Computed values

| compound | symmetry | case | experiment | functional | remark | result |
|---|---|---|---|---|---|---|
| rhombohedral Cd6ZnS7 | #160 | - | - | HSE06 hybrid DFT | - | volumetric mass density 4.634 g/cc; mean NN distance 2.503 Å; lattice parameter along the a axis 4.112 Å; lattice constant c 70.81 Å; mean bond length between the S site and its 4 nearest neighbours 2.522 Å |
| tetragonal MnFeAl2 | #123 | +2% isotropic strain within the (100) plane | - | DFT (PBEsol) | - | lattice constant c 6.027 Å; volumetric mass density 5.559 g/cc; mean NN distance 2.488 Å; shortest center-to-vertex distance in the Al coordination polyhedron 2.453 Å; distance from aluminum to the furthest atom in its first coordination sphere 2.909 Å; ε⊥ (normal to the (100) plane) -1.598 % |
| ZnInAl | P4/nmm | - | - | DFT (PBEsol) | doubtful: the k-mesh, or the interpolation on it, may be too coarse | lattice parameter along the a axis 4.052 Å; lattice constant c 6.886 Å |
| trigonal CaYNi2As2 | #164 | - | - | HSE06 hybrid DFT | doubtful: it includes the strain energy of another functional's geometry | ΔEf -1.1 eV/atom |
| tetragonal CaSn2S3 | #139 | - | - | PET-OMAD-S (machine-learned potential) | - | incompressibility 58 GPa |
| CaGe2As2 | C2/m | - | - | rVV10 | - | electronic density of states near the Fermi level (within about 0.4 eV) 0.092 states/eV per atom; highest phonon frequency at q = 0 for the cell used in the calculation 215.2 cm⁻¹ |
| tetragonal TiPd2Zn | #139 | - | - | DFT (PBEsol) | doubtful: it relaxed to a cell whose proportions differ from the given one's by over 8% | cell volume per atom 14 Å3/atom |
| trigonal AlPbO3 | #162 | - | - | TASK | - | computed minimum direct band gap 0.730 eV |
| C54 TiSi2 | - | under uniaxial strain of +2.4% in the [001] direction | unstrained TiSi2 (Fddd): volume 14.14 Å³/atom (diffraction) | SCAN+rVV10 | - | cell volume per atom 14 Å3/atom |
| tetragonal Au3ZnAl2 | #123 | using the Ni3ZnAl2 cell parameters | - | r2SCAN meta-GGA | - | electronic density of states near the Fermi level (within about 0.2 eV) 0.176 states/eV per atom; orientationally averaged unscreened plasma frequency 8.340 eV; ωp (basal plane) 8.419 eV; c-axis unscreened plasma energy 8.181 eV; direction-averaged resistivity scaling figure of merit (ρ0λ) 9.588 10⁻¹⁶ Ω m²; ρλ figure of merit for basal-plane transport 9.493 10⁻¹⁶ Ω m² |
| monoclinic CaGeTeSe | #10 | - | - | rev-vdW-DF2 | doubtful: the cell and its end members may not have kept one structure | ΔE_mix vs. R-3m CaGeTe2 and R-3m CaGeSe2 43.43 meV atom⁻¹ |
| monoclinic Be3ZnAt8 | #5 | - | - | r²SCAN+D3(BJ) | - | ΔEf -0.6 eV/atom |